DFT results

1. W2Mo, (001) film, about 14 Å thick, with Nb for the outermost W: DFT (LDA) density of states within about 0.2 eV of the Fermi level 0.937 states/eV per atom
2. AgCu₂Sn(100) surface (Ama2), 6.7 Å film: PBEsol+D3(BJ) density of states within about 0.2 eV of the Fermi level 0.405 states/eV per atom
3. TiNbRu₂ (P4/mmm): revPBE density of states within about 0.2 eV of the Fermi level 0.752 states/eV per atom, mean Fermi velocity 3.527 10⁵ m/s
4. TaNb₂C₃(010) surface (Immm), 4.4 Å film: DFT-PBEsol (remark: doubtful) density of states within about 0.2 eV of the Fermi level 0.352 states/eV per atom
5. TiSiGe(001) surface (P2/c), 12.0 Å film: DFT-r2SCAN density of states within about 0.2 eV of the Fermi level 0.533 states/eV per atom
6. TiMoC(112̄0) surface (P3m1), 6.0 Å film: DFT-PBE density of states within about 0.2 eV of the Fermi level 0.861 states/eV per atom
7. Ni₃Al₄ (C2/m): DFT-PBEsol density of states within about 0.2 eV of the Fermi level 0.507 states/eV per atom
8. RuCoNi (P3m1), (11-20) surface, 6.4 Å film: DFT-r2SCAN density of states within about 0.2 eV of the Fermi level 1.138 states/eV per atom, spin polarisation near the Fermi level -26.99 %, largest spin moment on one atom 2.051 μB
9. hcp Co (P63/mmc), (0001) surface, 6.0 Å film: DFT-r2SCAN density of states within about 0.2 eV of the Fermi level 1.003 states/eV per atom, spin polarisation near the Fermi level -75.23 %, largest spin moment on one atom 2.016 μB
10. Heusler LiPd₂Ga: DFT (LDA) density of states within about 0.2 eV of the Fermi level 0.430 states/eV per atom, mean Fermi velocity 6.554 10⁵ m/s
11. dicobalt boride (I4/mcm): DFT-PBE density of states within about 0.2 eV of the Fermi level 1.026 states/eV per atom, spin polarisation near the Fermi level -49.58 %, largest spin moment on one atom 1.047 μB; vs measured: ordered moment = 0.8 μB (tetragonal CuAl2-type, for Co)
12. YMnSi(100) surface (P4/nmm), 7.8 Å film: DFT-PBEsol density of states within about 0.2 eV of the Fermi level 0.960 states/eV per atom, spin polarisation near the Fermi level -12.33 %, largest spin moment on one atom 2.097 μB